Formula; Space group; System; Functional; Remark; Result; observed
orthorhombic Si2N2O; Cmc2_1; +1.2% shear, axes [100] and [001]; HSE06+BSE; -; "Eb (lowest direct exciton) 0.516 eV; real part of the complex refractive index at 589 nm with excitonic effects 1.860"; unstrained Si2N2O (sinoite, Cmc21): refractive index = 1.74 (at 589 nm, least principal value)
tetragonal Ba2ZrTiO6; P4/mmm; -; G0W0+BSE; -; "Eb (lowest direct exciton) 0.466 eV; lowest bright exciton energy 3.142 eV; optical reflectivity at a wavelength of 589 nm 16.33 %; RI at 589 nm 2.356"; -
rhombohedral SrAl2ZrO6; R32; -; QSGW+BSE; -; "Eb (lowest direct exciton) 0.724 eV; lowest bright exciton energy 5.711 eV; real part of the complex refractive index at 589 nm with excitonic effects 2.002"; -
monoclinic Mg2Ta2O7; C2/m; -; HSE06+BSE; -; "Eb (lowest direct exciton) 1.177 eV; lowest bright exciton energy 4.408 eV; threshold energy for strong absorption (10 per micrometer) 4.554 eV; optical reflectivity at a wavelength of 589 nm 10.81 %; RI at 589 nm 1.980"; -
monoclinic C4H10N4O2; P2_1/c; +3.6% shear, axes [010] and [001]; HSE06+BSE; -; "Eb (lowest direct exciton) 1.439 eV; lowest bright exciton energy 4.886 eV; real part of the complex refractive index at 589 nm with excitonic effects 1.763"; -
monoclinic ZnN6; C2; (001) biaxial strain, ε = -3%; HSE06+BSE; -; "Eb (lowest direct exciton) 2.338 eV; real part of the complex refractive index at 589 nm with excitonic effects 1.837"; -
rhombohedral COSe; R3m; at a pressure of 1 GPa; HSE06+BSE; -; "Eb (lowest direct exciton) 2.880 eV; lowest bright exciton energy 4.292 eV"; -
tetragonal HfZrTi2O8; P-42m; -; HSE06+BSE; -; "Eb (lowest direct exciton) 0.483 eV; lowest bright exciton energy 3.546 eV; threshold energy for strong absorption (10 per micrometer) 3.405 eV; optical reflectivity at a wavelength of 589 nm 18.79 %; RI at 589 nm 2.530"; -
orthorhombic SeO2; Pmc2_1; (100) biaxial strain, ε = -1.5%; HSE06+BSE; -; "Eb (lowest direct exciton) 1.149 eV; lowest bright exciton energy 4.330 eV; threshold energy for strong absorption (10 per micrometer) 4.157 eV; optical reflectivity at a wavelength of 589 nm 13.33 %; RI at 589 nm 2.150"; unstrained SeO2 (P42/mbc): refractive index = 1.76 (at 589 nm)
BiInF6; R-3; -; HSE06+BSE; -; "Eb (lowest direct exciton) 1.089 eV; lowest bright exciton energy 4.872 eV; real part of the complex refractive index at 589 nm with excitonic effects 1.755"; -
hexagonal AlPO4; P6_222; -; G0W0+BSE; -; "Eb (lowest direct exciton) 1.372 eV; real part of the complex refractive index at 589 nm with excitonic effects 1.499"; AlPO4 (berlinite): refractive index = 1.529 (at 589 nm, single tabulated index)
LuInH4F2; I4/mmm; -; HSE06+BSE; doubtful; "Eb (lowest direct exciton) 1.061 eV; lowest bright exciton energy 3.319 eV; real part of the complex refractive index at 589 nm with excitonic effects 1.987"; -
orthorhombic Na2AlF5; Immm; -; HSE06+BSE; -; "Eb (lowest direct exciton) 2.090 eV; lowest bright exciton energy 7.057 eV; real part of the complex refractive index at 589 nm with excitonic effects 1.364"; -
hexagonal PF3; P6_3; at a pressure of 1 GPa; HSE06+BSE; -; "Eb (lowest direct exciton) 2.428 eV; lowest bright exciton energy 5.085 eV; real part of the complex refractive index at 589 nm with excitonic effects 1.590"; -
SeO3; Cmcm; at 2 GPa; HSE06+BSE; -; "Eb (lowest direct exciton) 2.449 eV; lowest bright exciton energy 2.612 eV"; -
tetragonal Mg2SnS4; I-42m; -; HSE06+BSE; -; "Eb (lowest direct exciton) 0.600 eV; lowest bright exciton energy 3.079 eV; real part of the complex refractive index at 589 nm with excitonic effects 2.334"; -
MoO3-II; -; -; HSE06+BSE; -; "Eb (lowest direct exciton) 1.103 eV; lowest bright exciton energy 2.996 eV; real part of the complex refractive index at 589 nm with excitonic effects 2.489"; MoO3 (Pnma): refractive index = 2.3
γ-TeO2; P212121; +2% uniaxial strain along [001]; HSE06+BSE; -; "Eb (lowest direct exciton) 0.524 eV; lowest bright exciton energy 4.063 eV; threshold energy for strong absorption (10 per micrometer) 3.887 eV; optical reflectivity at a wavelength of 589 nm 16.05 %; RI at 589 nm 2.337"; unstrained TeO2 (P41212): refractive index = 2.26 (at 633 nm)
trigonal CaTiAs2O8; P-3; -; HSE06+BSE; -; "Eb (lowest direct exciton) 0.805 eV; optical reflectivity at a wavelength of 589 nm 12.77 %; RI at 589 nm 2.112"; -
zircon-type LuVO4; I4_1/amd; -; HSE06+BSE; doubtful; "Eb (lowest direct exciton) 1.056 eV; real part of the complex refractive index at 589 nm with excitonic effects 2.199"; -
rhombohedral BaAl2ZrO6; R32; with the lattice vectors of BaAl2TiO6; G0W0+BSE; -; "Eb (lowest direct exciton) 0.528 eV; lowest bright exciton energy 4.310 eV; real part of the complex refractive index at 589 nm with excitonic effects 2.111"; -
trigonal Sr3ZnTaNbO9; P3m1; -; G0W0+BSE; -; "Eb (lowest direct exciton) 0.721 eV; lowest bright exciton energy 4.628 eV; real part of the complex refractive index at 589 nm with excitonic effects 2.171"; -
Cs2RbAsF6; Fm-3m; -; HSE06+BSE; -; "Eb (lowest direct exciton) 1.429 eV; lowest bright exciton energy 4.418 eV; real part of the complex refractive index at 589 nm with excitonic effects 1.665"; -
rhombohedral C4Cl6; R-3m; at a pressure of 4.5 GPa; HSE06+BSE; -; "Eb (lowest direct exciton) 1.445 eV; lowest bright exciton energy 4.452 eV; real part of the complex refractive index at 589 nm with excitonic effects 1.951"; -
monoclinic KCN; Cc; at a pressure of 1 GPa; HSE06+BSE; -; "Eb (lowest direct exciton) 2.807 eV; lowest bright exciton energy 4.087 eV; optical reflectivity at a wavelength of 589 nm 5.275 %; RI at 589 nm 1.596"; KCN (Fm-3m) at ambient pressure: refractive index = 1.41 (single crystal, at 589 nm, 298 K)
C2N2; Pbca; -2% biaxial strain in the (001) plane; G0W0+BSE; -; "Eb (lowest direct exciton) 4.001 eV; lowest bright exciton energy 6.400 eV; real part of the complex refractive index at 589 nm with excitonic effects 1.545"; C2N2 (Pbca): refractive index = 1.462 (film, at 670 nm, 100 K, two-laser interferometry)
Cs2KGaF6; Fm-3m; +1% uniaxial strain along [001]; HSE06+BSE; -; "Eb (lowest direct exciton) 1.811 eV; lowest bright exciton energy 7.119 eV; real part of the complex refractive index at 589 nm with excitonic effects 1.550"; -
rhombohedral CIN; R3m; -; HSE06+BSE; -; "Eb (lowest direct exciton) 2.087 eV; lowest bright exciton energy 3.768 eV; real part of the complex refractive index at 589 nm with excitonic effects 1.954"; -
monoclinic Sr2Sb2O7; C2/m; -; HSE06+BSE; -; "Eb (lowest direct exciton) 1.313 eV; lowest bright exciton energy 3.261 eV; real part of the complex refractive index at 589 nm with excitonic effects 1.877"; -
rhombohedral ScTlF6; R-3; -; HSE06+BSE; -; "Eb (lowest direct exciton) 1.936 eV; lowest bright exciton energy 4.416 eV; real part of the complex refractive index at 589 nm with excitonic effects 1.673"; -
CS2; P42/mnm; -; HSE06+BSE; -; "Eb (lowest direct exciton) 2.869 eV; lowest bright exciton energy 3.226 eV"; -
orthorhombic ScOBr; Pmmn; -; HSE06+BSE; -; "Eb (lowest direct exciton) 0.795 eV; lowest bright exciton energy 4.147 eV; real part of the complex refractive index at 589 nm with excitonic effects 2.115"; -